Simulation summary

compound & symmetry & case & measured & method & remark & result \\
\hline
orthorhombic BC5Li & Amm2, orthorhombic & neutral B antisite on the C site (site 1 of 3), 28-atom supercell, elemental reference states & - & WC & doubtful: it includes the strain energy of another functional's geometry & E_f 1.07 eV \\
orthorhombic AsCa2Cd2I2Sb & Fmm2, orthorhombic & - & - & MS2 & doubtful & harmonic average of the effective mass of holes over crystal directions 1.661 m0 \\
orthorhombic ordered W0.5Mo0.5Se2 & Pmmn, orthorhombic & neutral Mo self-interstitial, 24-atom supercell, elemental reference states & - & rev-vdW-DF2 & - & E_f 3.29 eV \\
cubic F6KNaTi & F-43m, cubic & Rb substituting for K, 1 out of 4 & - & LAK & - & calculated width of the largest electronic gap close to EF 5.401 eV; calculated E_gap (HOMO-LUMO) 5.401 eV \\
orthorhombic NiPtSi2 & Pmn2_1, orthorhombic & - & - & PW91 & - & mean density of states in a window of roughly ±0.2 eV centred on EF 0.292 states/eV per atom \\
In6N5As & R3 & - & - & PET-OMAD-S (machine-learned potential) & - & heat of formation 0.06 eV/atom \\
rhombohedral ordered InTe0.5Se0.5 & R3m, rhombohedral & atomically thin sheet, 2-layer stack & - & LDA & - & energy of cleavage 0.18 J m-2 \\
orthorhombic AuCoGe2(100) surface & Pmn2_1, orthorhombic & 3.6 Å thick layer & - & GGA-PBE & - & average distance from each atom to its closest neighbor 2.361 angstrom; geometric slab thickness excluding atomic radii 2.688 angstrom; shortest interatomic distance d_min 2.246 angstrom \\
monoclinic Bi2Pd(001) surface & - & 11.2 Å thick layer & - & LDA & doubtful: it includes the strain energy of another functional's geometry & surface energy per unit area 0.56 J m-2 \\
In2PSb & P3m1 & - & - & GGA-PBE & doubtful: it includes the strain energy of another functional's geometry & heat of formation -0.12 eV/atom \\
tetragonal ordered LiI0.875Br0.125 & I4/mmm, tetragonal & widely separated impurity pair & - & GGA-PBEsol & - & d_min(Br–Br) 5.867 angstrom \\
alpha-quartz SiO2 & P3221 & - & volume = 12.56 Å³/atom (diffraction) & GGA-PBEsol & - & volume 12.9 Å^3/atom \\
zinc-blende CdSe & F-43m & neutral Cd interstitial, 32-atom cell, Se-rich & - & rSCAN & doubtful: it includes the strain energy of another functional's geometry & E_f 3.89 eV \\
rhombohedral CHf2N & R-3m, rhombohedral & neutral vacant Hf site, 28-atom supercell, elemental reference states & - & revTPSS & doubtful: it includes the strain energy of another functional's geometry & E_f 5.64 eV \\
tetragonal LaRu2Si2(100) surface & I4/mmm, tetragonal & 8.4 Å thick layer & - & r²SCAN & - & mean density of states in a window of roughly ±0.2 eV centred on EF 0.701 states/eV per atom \\
tetragonal In2NP & P-4m2, tetragonal & - & - & AM05 & - & bulk modulus B 85 GPa \\